Simulation summary

At the LDA (VWN) level, CdI2-type VTe2 (under uniaxial strain of +3% in the [0001] direction) shows an average DOS within approximately ±0.2 eV of the Fermi level of 0.910 states/eV per atom, a mean magnitude of the group velocity on the Fermi surface of 2.868 10⁵ m/s and a maximum atom-resolved spin moment of 0.000 Bohr magnetons.

At the rSCAN level, WTi3Si2Ge2 (Pm) (-3.6% biaxial strain in the (001) plane) (remark: doubtful: the average over energy may be far from the value at the Fermi level itself, and can even change the other way) shows an average DOS within approximately ±0.2 eV of the Fermi level of 0.422 states/eV per atom.

According to WC, Al1 B4 V1 (Pmmm, #47) has an average DOS within approximately ±0.2 eV of the Fermi level of 0.322 states/eV per atom.

According to DFT (PBEsol), ordered W0.5Mo0.5Co3 (P4/mmm, #123) has an average DOS within approximately ±0.2 eV of the Fermi level of 0.830 states/eV per atom, a spin polarisation in the vicinity of the Fermi level of -3.76 % and a maximum atom-resolved spin moment of 0.216 Bohr magnetons.

According to r2SCAN meta-GGA, Ag2 Au1 Cu1 Sn2 (P-3m1, #164) has an average DOS within approximately ±0.2 eV of the Fermi level of 0.336 states/eV per atom.

At the DFT (PBEsol) level, Ba (Im-3m, #229) shows an average DOS within approximately ±0.2 eV of the Fermi level of 1.219 states/eV per atom, a Hill shear modulus of 6.43 GPa, an isotropic Young's modulus in the Voigt–Reuss–Hill (VRH) scheme of 15.70 GPa, an elastic stiffness constant C11 of 12.99 GPa, an elastic stiffness constant C12 of 7.57 GPa and an elastic stiffness constant C44 of 11.32 GPa. As measured, it has a shear modulus of 4.86 GPa (bcc, 298 K, annealed), a Young's modulus of 12.7 GPa (293 K, low reliability), a C11 of 12.6 GPa (single crystal), a C12 of 8 GPa (single crystal) and a C44 of 10 GPa (bcc).

At the DFT (PBEsol) level, Cd1 Pb1 S1 Se1 (Pmm2, #25) (remark: doubtful) shows an average DOS within approximately ±0.2 eV of the Fermi level of 0.057 states/eV per atom.

According to DFT-LDA, V1 Zn3 (Pm-3m, #221) has an average DOS within approximately ±0.2 eV of the Fermi level of 0.501 states/eV per atom and a mean magnitude of the group velocity on the Fermi surface of 3.570 10⁵ m/s.

According to DFT (PBEsol), Ga2 Hg2 Mn1 (Fmmm, #69) (remark: not the ground state) has an average DOS within approximately ±0.2 eV of the Fermi level of 0.524 states/eV per atom, a spin polarisation in the vicinity of the Fermi level of -81.54 % and a maximum atom-resolved spin moment of 1.307 Bohr magnetons.

At the DFT-LDA level, β-H2CoO2 (remark: doubtful: the average over energy may be far from the value at the Fermi level itself, and can even change the other way) shows an average DOS within approximately ±0.2 eV of the Fermi level of 0.906 states/eV per atom.

At the DFT-LDA level, ZrTiGeSi3 (C2) (+1% biaxial strain in the (001) plane) shows an average DOS within approximately ±0.2 eV of the Fermi level of 0.348 states/eV per atom, a strain energy per atom of 2.623 meV per atom and a mean in-plane normal stress in the tension-positive convention of 3.087 GPa.

At the TPSS level, ordered Ge1.5Si0.5C (P3m1, #156) shows an average DOS within approximately ±0.2 eV of the Fermi level of 0.272 states/eV per atom.

At the r2SCAN meta-GGA level, fcc Ti shows an average DOS within approximately ±0.2 eV of the Fermi level of 1.574 states/eV per atom, a mean magnitude of the group velocity on the Fermi surface of 3.479 10⁵ m/s, a Hill shear modulus of 39.58 GPa, an isotropic Young's modulus in the Voigt–Reuss–Hill (VRH) scheme of 106.4 GPa, an elastic stiffness constant C11 of 137.5 GPa and an elastic stiffness constant C12 of 102.0 GPa. In experiments on Ti (P63/mmc), the shear modulus is 44.8 GPa (99.0% Ti) and the Young's modulus is 116 GPa (ultrasonic pulse-echo).

At the r2SCAN meta-GGA level, rock-salt LuBi (Fm-3m, #225) shows an average DOS within approximately ±0.2 eV of the Fermi level of 0.113 states/eV per atom.

At the DFT (PBEsol) level, Ge1 Pd1 Pt3 Si3 (Pm, #6) shows an average DOS within approximately ±0.2 eV of the Fermi level of 0.239 states/eV per atom.

At the DFT (PBEsol) level, Hg1 Pb1 S1 Se1 (P4/mmm, #123) shows an average DOS within approximately ±0.2 eV of the Fermi level of 0.263 states/eV per atom and a mean magnitude of the group velocity on the Fermi surface of 6.447 10⁵ m/s.

At the DFT (PBE) level, ordered Nb0.5Ta0.5Si2 (F222, #22) shows an average DOS within approximately ±0.2 eV of the Fermi level of 0.289 states/eV per atom.

According to rSCAN, Ag3 Au1 In4 (P3m1, #156) has an average DOS within approximately ±0.2 eV of the Fermi level of 0.295 states/eV per atom.

According to DFT (PBE), B2 NiAl (Pm-3m) has an average DOS within approximately ±0.2 eV of the Fermi level of 0.427 states/eV per atom, a mean magnitude of the group velocity on the Fermi surface of 7.217 10⁵ m/s, a Hill shear modulus of 70.98 GPa, an isotropic Young's modulus in the Voigt–Reuss–Hill (VRH) scheme of 185.6 GPa, an elastic stiffness constant C11 of 204.7 GPa and an elastic stiffness constant C12 of 138.6 GPa. Experimentally, NiAl (Pm-3m) has a shear modulus of 71.5 GPa (polycrystal, 295 K), a Young's modulus of 184 GPa (293 K), a C11 of 212 GPa (B2, single crystal, 298 K) and a C12 of 143.2 GPa (single crystal).

According to DFT (PBEsol), Ag1 Cu2 Sn1 (P-6m2, #187) has an average DOS within approximately ±0.2 eV of the Fermi level of 0.409 states/eV per atom and a mean magnitude of the group velocity on the Fermi surface of 9.547 10⁵ m/s.

According to r2SCAN meta-GGA, Co2 Nb1 Pd1 Si4 (Pm, #6) (at a pressure of 8 GPa) has an average DOS within approximately ±0.2 eV of the Fermi level of 0.417 states/eV per atom.

At the DFT (PBEsol) level, C1 W1 (P6_3mc, #186) shows an average DOS within approximately ±0.2 eV of the Fermi level of 0.233 states/eV per atom and a mean magnitude of the group velocity on the Fermi surface of 3.438 10⁵ m/s.

At the SCAN level, Re1 W1 (R-3m, #166) (at a pressure of 16 GPa) shows an average DOS within approximately ±0.2 eV of the Fermi level of 0.742 states/eV per atom.

At the revPBE level, PbNaO2 (P4/mmm) shows an average DOS within approximately ±0.2 eV of the Fermi level of 0.177 states/eV per atom and a mean magnitude of the group velocity on the Fermi surface of 7.696 10⁵ m/s.